Simulation summary

r2SCANh predicts that LiV3O8 (P21/m) has a computed VBM–CBM gap of 2.73 eV.

r2SCAN+rVV10, corrected for spin-orbit coupling predicts that cubic perovskite barium metastannate has a computed VBM–CBM gap of 1.68 eV. Measurements on it find a band gap of 2.99 eV (cubic perovskite, single crystal, 300 K, optical absorption).

LDA predicts that cubic barium metatitanate has a computed VBM–CBM gap of 1.83 eV. Measurements on it find a band gap of 3.41 eV (thermal gap from high-temperature equilibrium conductivity (above 600 C), conductivity minimum vs PO2).

HISS gives triclinic NbI$_{5}$ (niobium(V) iodide) (P$\bar{1}$) (on the r2SCAN+rVV10 structure) a computed VBM–CBM gap of 1.53 eV. Experiment gives NbI5 (phase not stated) a band gap of 1.0 eV.